First-principles data

[r²SCAN] Mg2Cd3TeS4 (Cmc21), (110) surface: surface energy = 0.46 J/m2
[HSE] ilmenite AgSbO3 (R-3): computed least direct gap = 1.85 eV [measured: AgSbO3 (Fd-3m): band gap 2.3 eV (powder, spectroscopic ellipsometry)]
[diffusion Monte Carlo on cohesion (with LDA's fixed nodes)] Zn2PN3 (Cmc2_1): cohesive energy by diffusion Monte Carlo = 3.95 eV per atom
[r²SCAN] LiAu7Al2(116) (I4/mmm): work function = 4.71 eV
[r2SCAN+U] NiV11O18 (P1): volume = 10.1 Å³/atom
[the RPA on formation and cohesion (on r2SCAN's orbitals)] CaAlO(BO3) (Ccc2): cohesive energy by the RPA = 6.08 eV per atom, formation energy by the RPA = -3.19 eV per atom
[r²SCAN] A15 Mo3Os (Pm-3n): bulk modulus = 305 GPa
[r²SCAN] Nd2Al3Si (P6/mmm): formation energy = -0.63 eV/atom
[HSE] NaHgSb (P6_3mc): computed band gap = 0.00 eV
[r²SCAN] Mn3Pd12Cd (P4/mmm): density = 10.68 g/cm³, energy above competing phases = 7 meV/atom, cohesive energy = 4.09 eV/atom, states at Fermi level = 0.82 per eV per atom
[r²SCAN] pyrochlore Y2Ti2O7(110) (Fd-3m): surface energy = 1.30 J/m2
[r²SCAN] NbSbO5 (C2/c): density = 5.72 g/cm³, energy above competing phases = 23 meV/atom, cohesive energy = 5.47 eV/atom